Computed values

Hf2SiNi4Ge4 (#71); GGA-PBEsol; bulk modulus K: 153 GPa
barium platinum germanide (BaPt2Ge) (#194); GGA-PBEsol; cell volume per atom: 23.0 Å3/atom
cadmium indium vanadium arsenide (Cd2InVAs4) (#82), +0.75% biaxial strain in the (001) plane; r²SCAN; electronic DOS in a window of about ±0.2 eV centered on the Fermi energy: 0.086 states/eV per atom; strain energy per atom: 0.552 meV atom⁻¹; avg. in-plane stress (+ = tension): 0.445 GPa
Ni2GeO4 (nickel germanate) (#227), at 7.5 GPa; GGA-PBEsol; maximum site-projected spin moment: 1.533 μ_B; median optical transition energy: 4.519 eV [experiment: Ni2GeO4 (cubic, Fd-3m) at ambient pressure: ordered moment 2.2 μB (for Ni, 4.2 K)]
HfRh intermetallic (#123); TM; ΔH_f: -0.83 eV/atom [experiment: HfRh (Pm-3m): formation enthalpy -192 kJ/mol, or -0.996 eV per atom (give or take 0.023)]
Cu2Sn2PBi3 (#5); GGA-PBEsol; cell volume per atom: 28.1 Å3/atom
orthorhombic tridymite (silica) (#20), +2% uniaxial strain along [100], other dimensions held; MS-B86bl (remark: doubtful); directional harmonic mean hole mass ⟨1/m_h*⟩⁻¹: 2.085 m_e
C4H5BrClN3 (P-1), at 1 GPa; HISS; computed minimum direct band gap: 3.726 eV
FeCo3 intermetallic (#194); EAM (force field); cell volume per atom: 11.2 Å3/atom
PdAg3Au3In5 (P3m1); r²SCAN; electronic DOS in a window of about ±0.4 eV centered on the Fermi energy: 0.384 states/eV per atom
tantalum copper carbide (Ta2Cu2C) (#166); DFT-LDA; computed electronic band gap: 0.00 eV
magnesium niobium nitride (Mg3NbN3) (#63); GGA-PBEsol (remark: without LO-TO splitting); ω_max(Γ): 820 cm-1